Computed values

Experimentally, FeSe2 (Pnnm) has a volume of 16.58 Å³/atom (diffraction). marcasite-type iron diselenide was studied in r2SCANh, where its average volume per atom equals 16 Å3/atom.